Calculations on Mo8Si3Ge (P422) with hybrid DFT (HSE06) yield a computed band gap of 0.00 eV.
With DFT-PBEsol, we obtain for W₅Nb₄ (No. 12) a density of states within about 0.2 eV of the Fermi level of 0.532 states/eV per atom, a shear modulus (Hill average) of 99.79 GPa, a Young's modulus (Hill average) of 264.9 GPa, a Poisson's ratio (Hill average) of 0.328, a longitudinal speed of sound in a polycrystal of 5.173 km/s and a transverse speed of sound in a polycrystal of 2.620 km/s.
Calculations on Cs2CdS2 (Ibam) (+1.6% biaxial strain in the (010) plane) with DFT (r2SCAN) yield a volume of 36.0 Å³ per atom.
Calculations on BeZn₄SeTe₄ (No. 44) with DD-r2SCANH+SOC yield a computed smallest direct gap of 2.463 eV.
Calculations on Ba₂CaLaSb₂ (No. 115) with HISS yield a computed band gap of 0.00 eV.
Calculations on Mn₃ZnN antiperovskite with DFT-PBEsol yield a volume of 10.4 Å³ per atom. When it is measured, the volume is 11.88 Å³/atom (diffraction).
With DFT-PBEsol, we obtain for Cu2GaBS4 (I-42m) a lowest optical phonon at the zone centre (negative if imaginary) of 97.34 cm⁻¹.
Calculations on OsHBr6 (C2/m) with DFT (LDA) (remark: doubtful: it includes the strain energy of another functional's geometry) yield a formation energy of -0.45 eV per atom.
Calculations on CdZnS₂ (No. 160) (under +4.5% shear between [0001] and [112̄0]) with DFT-PBEsol (remark: doubtful) yield a static dielectric constant of 9.7.
Calculations on Ba₂AgCuSb₂ (No. 187) with DFT (r2SCAN) yield a computed band gap of 0.18 eV.
Calculations on Ga4AlP2As3 (R3m) with PET-OMat-S (machine-learned potential) yield an elastic constant C44 of 36.80 GPa, a Poisson's ratio (Hill average) of 0.240, a Vickers hardness (empirical estimate) of 6.292 GPa, a longitudinal speed of sound in a polycrystal of 5.284 km/s, a transverse speed of sound in a polycrystal of 3.091 km/s and an elastic Debye temperature of 361.1 K.
With AM05, we obtain for Cs₂VI₃F (No. 71) a net magnetic moment of 0.43 μB per atom.
With DFT (r2SCAN), we obtain for NaLiPd3O4 (Imm2) a hole mass (harmonic mean over directions) of 0.693 m_e and a highest zone-centre vibration of the computed cell of 595.0 cm⁻¹.
Calculations on ZrCoNiSi₂ (No. 119) (uniaxial [001] strain of -2%) with AM05 yield a net magnetic moment of 0.10 μB per atom.
Calculations on RuCu₂ (No. 63) with DFT (r2SCAN) yield a formation energy of 0.27 eV per atom.
Calculations on Ca₄As₂ClBr (No. 10) with DFT (r2SCAN) yield a computed smallest direct gap of 1.751 eV.
With rVV10, we obtain for BFCl2 (Cmcm) (at 6 GPa) a volume of 16.3 Å³ per atom.
With DFT-PBEsol, we obtain for SiO₂ (No. 9) (under biaxial strain of +0.8% in the (010) plane) a lowest optical phonon at the zone centre (negative if imaginary) of 29.54 cm⁻¹, a mean electronic relative permittivity of 2.204 and a long-wavelength refractive index (mean over directions) of 1.484. In experiments on unstrained SiO2 (amorphous), the electronic permittivity is 2.25. In experiments on unstrained SiO2 (tridymite, Cc), the refractive index is 1.47 (at 589 nm, average over directions).
With DFT (r2SCAN), we obtain for BaAg₂S₂ (No. 164) a formation energy of -1.07 eV per atom.
Calculations on Zr₂FeRh (No. 123) with hybrid DFT (HSE06) yield a net magnetic moment of 0.40 μB per atom.
With hybrid DFT (HSE06), we obtain for LaSc₃Se₄O₄ (No. 5) a computed band gap of 0.78 eV.
With PET-MAD-S 1.6 (machine-learned potential), we obtain for Mg₂RhAl₃ (No. 166) a shear modulus (Hill average) of 62.92 GPa, a Young's modulus (Hill average) of 152.1 GPa, an elastic constant C11 of 160.0 GPa, an elastic constant C12 of 46.51 GPa, an elastic constant C13 of 40.88 GPa and an elastic constant C33 of 211.9 GPa.
With GW (G₀W₀@PBE), we obtain for half-Heusler MgPtSb (No. 216) a density of states within about 0.2 eV of the Fermi level of 0.406 states/eV per atom and a mean Fermi velocity of 8.211 10⁵ m/s.
With PET-MAD-S 1.6 (machine-learned potential), we obtain for CsCdAs (No. 129) a bulk modulus of 20 GPa.